Simulation summary

Crystal, Space group, Case, Functional, Mean atomic volume [Å^3/atom], expt.
Y₄RuNi₃, "I4/mmm, #139", -1.5% biaxial strain parallel to (001), GGA-PBEsol, 18.3, -
AuCuO, "P2₁/m, #11", -, GGA-PBEsol, 14.7, -
NaCl-type gallium arsenide, -, -, r2SCAN+SOC, 18.9, GaAs (F-43m): volume = 22.59 Å³/atom (diffraction)
GaAl₇P₂As₆, "Pm, #6", -1% biaxial strain parallel to (100), PET-MAD-S 1.6+D3(BJ) (machine-learned potential), 21.7, -
HfIr6Ge6, P6/mmm, -, GGA-PBEsol, 15.6, -
NbS2, P42/mnm, -, GGA-PBEsol, 19.8, -
Au₈Ag, "I4/mmm, #139", +1% [110] uniaxial strain, PET-OMat-S (machine-learned potential), 18.1, -
Nb₂Cu, "I4/mcm, #140", -, SevenNet-l3i5 (machine-learned potential), 16.3, -
Cs₃RhF₆, "Fm3̄m, #225", -, HSE, 21.8, -
PtCu₃Al₆, "P3m1, #156", +2.4% biaxial strain parallel to (0001), PET-OMat-S (machine-learned potential), 15.9, -
Ta₃W₂Mo₃, "Pmmm, #47", +2% biaxial strain parallel to (001), r²SCAN, 16.9, -
Cs₂AgLaCl₆, "Fm3̄m, #225", -, PET-OMat-S+D3(BJ) (machine-learned potential), 32.7, -
Ge₄SSe₂Te, "R3m, #160", -, PET-MAD-S 1.6 (machine-learned potential), 24.1, -
Nb₁₀Sn₇, "P3̄1m, #162", -, r2SCAN+SOC, 19.6, -
IrCuAl2, Cmme, at 1.5 GPa, GGA-PBEsol, 13.2, -
KLiMnO₂, "C2/m, #12", antiferromagnetic order between adjacent (010) planes, GGA-PBEsol, 13.3, -
Co₃Pd₂Pt₃, "P3m1, #156", -, MACE-MPA-0 (machine-learned potential), 14.2, -
YWF6, Fm-3m, +1% biaxial strain in the (001) plane, r²SCAN, 19.1, -
Pb₇SnSe₈, "Fm3̄m, #225", -, GGA-PBEsol, 28.1, -
Ti₂AlC MAX phase, "P6₃/mmc, #194", -1% [11̄00] uniaxial strain, MS-PBEl, 13.9, -
Ga₄AlInN₆, "Cmmm, #65", +0.8% [001] uniaxial strain, PET-OMat-S (machine-learned potential), 10.2, -
FeCoNi₂, "Pmmm, #47", -, GGA-PBEsol, 10.6, -
MgSiCl₆, "R3̄, #148", -, PET-MAD-S 1.6 (machine-learned potential), 21.1, -
CaS₂C₂O₆H₆, "R3̄, #148", -, rev-vdW-DF2, 13.6, -
CsRbCu₂SSe, "Amm2, #38", -, PET-MAD-S 1.6+D3(BJ) (machine-learned potential), 32.6, -
VCo3, P63/mmc, +3% biaxial strain in the (0001) plane, GGA-PBEsol, 10.9, unstrained VCo3 (P6/mmm): volume = 11.21 Å³/atom (diffraction)
CsKI2O6, Pm, -, MACE-MPA-0+D3(BJ) (machine-learned potential), 19.3, -
Mn2Pd3Au3, Pmmm, -, SOGGA11, 16.1, -
HgHfN₂, "P3m1, #156", -, HSE, 14.0, -
HfNiAl, "P6̄2m, #189", -3.6% [11̄00] uniaxial strain, GGA-PBEsol, 15.1, -
θ-Al2O3, C2/m, +1.2% uniaxial strain along [100], BEEF-vdW, 9.7, unstrained Al2O3 (C2/m): volume = 9.37 Å³/atom (diffraction)
NaLa2TaO6, P21/c, -, r²SCAN, 13.9, -